We ran HSE on MgCdZnS₃ [P3m1, #156] (biaxial ε∥ = -3.6%, (0001) plane) and found that its theoretical direct gap Eg,dir is 2.632 eV.
We ran HSE on Cd₂InGa₃O₈ [R3̄m, #166] (constrained to the Zn₂InGa₃O₈ lattice) and found that its theoretical direct gap Eg,dir is 3.651 eV.
When monoclinic hafnium(IV) oxide [P2₁/c, #14] is calculated with PBE0, the theoretical direct gap Eg,dir is 6.498 eV. Experiment gives it a smallest direct gap of 5.61 eV (monoclinic, powder, 300 K, diffuse reflectance).
We ran GLLB-SC on Y2CS [R3m] (-2.25% biaxial strain in the (11-20) plane) and found that its theoretical direct gap Eg,dir is 1.215 eV.
When 2H-ScCuO2 [P63/mmc] (+3.38% shear strain between [0001] and [11-20]) is calculated with sX-LDA, the theoretical direct gap Eg,dir is 4.273 eV. Experimentally, unstrained ScCuO2 (3-layer polytype, R-3m) has an optical gap of 3.88 eV (powder, UV-vis absorption spectra).
When Rb₂HfCl₂I₄ [C2/m, #12] is calculated with WC, the theoretical direct gap Eg,dir is 2.374 eV.
When RbScO₂ [I4̄2d, #122] (constrained to the RbAlO₂ lattice) is calculated with evGW0@PBEsol, the theoretical direct gap Eg,dir is 6.240 eV.
We ran vdW-DF3-opt1 on 1T-hafnium(IV) selenide and found that its theoretical direct gap Eg,dir is 1.423 eV. Measurements on it find a smallest direct gap of 2.02 eV (1T, reflectivity).
We ran GGA-PBEsol on InGaN₂ [Pmn2₁, #31] and found that its theoretical direct gap Eg,dir is 0.421 eV. Experiment gives In0.5Ga0.5N (alloy, wurtzite, P63mc) a band gap of 1.75 eV (film, 295 K, optical absorption).
We ran r²SCAN+D3(BJ)-ATM on FrTl₂NbS₄ [I4̄2m, #121] (+1.6% [110] uniaxial strain, lateral dimensions fixed) and found that its theoretical direct gap Eg,dir is 2.876 eV.
We ran HISS on TiGeO₄ [P4̄2₁m, #113] and found that its theoretical direct gap Eg,dir is 4.174 eV.
We ran HSE on CsY2TlSe4 [P-6m2] (+1% uniaxial strain along [0001]) and found that its theoretical direct gap Eg,dir is 3.026 eV.
We ran rVV10 on beta-gallium monosulfide (under uniaxial strain of +3% in the [112̄0] direction) and found that its theoretical direct gap Eg,dir is 0.804 eV. Experimentally, unstrained GaS (P63/mmc) has a smallest direct gap of 2.79 eV (powder, diffuse reflectance).
We ran LC-ωPBE on Ca2BiIO6 [R3] and found that its theoretical direct gap Eg,dir is 8.055 eV, its Voigt–Reuss–Hill shear modulus is 23.27 GPa, its aggregate Young's modulus Y (VRH) is 62.37 GPa, its single-crystal elastic constant C11 is 118.7 GPa, its single-crystal elastic constant C12 is 59.01 GPa and its single-crystal elastic constant C13 is 42.06 GPa.
We ran HSE06+D3 on trigonal Se [P3121] (-1.5% biaxial strain in the (10-10) plane) and found that its theoretical direct gap Eg,dir is 2.581 eV. Experimentally, unstrained Se (P3221) has a smallest direct gap of 1.95 eV (at an unstated temperature).
We ran evGW0@PBEsol on zinc-blende BP [F-43m] (-1.2% biaxial strain in the (111) plane) and found that its theoretical direct gap Eg,dir is 4.266 eV. Experimentally, BP (F-43m) has a smallest direct gap of 4.25 eV (film, photo- and electroreflectance).
When Cs₂Ga₂As₂O [C2/m, #12] (under +2.25% shear between [100] and [010]) is calculated with mTASK, the theoretical direct gap Eg,dir is 1.917 eV.
When Rb₂Zn₂AsSb [P6̄m2, #187] is calculated with HSE, the theoretical direct gap Eg,dir is 0.305 eV.
We ran vdW-DF2 on GaAl₂NP₂ [Imm2, #44] (at a pressure of 4.5 GPa) and found that its theoretical direct gap Eg,dir is 0.806 eV.
When NbOCl2Br [C2/m] (at 8 GPa) is calculated with r²SCAN+D3(BJ), the theoretical direct gap Eg,dir is 2.234 eV.
We ran B1WC on Hg2MgTe3 [Imm2] and found that its theoretical direct gap Eg,dir is 0.912 eV.
When Cs₂CaS₂ [Ibam, #72] (constrained to the Cs₂CaSe₂ lattice) is calculated with DD-PBE0, the theoretical direct gap Eg,dir is 4.550 eV.
When NaRb₂TlF₆ [R3̄, #148] (biaxial ε∥ = -1.5%, (0001) plane) is calculated with r²SCAN, the theoretical direct gap Eg,dir is 4.439 eV.
We ran MN12-L on Ba₂Ag₂SeTeF₂ [P4mm, #99] and found that its theoretical direct gap Eg,dir is 1.413 eV.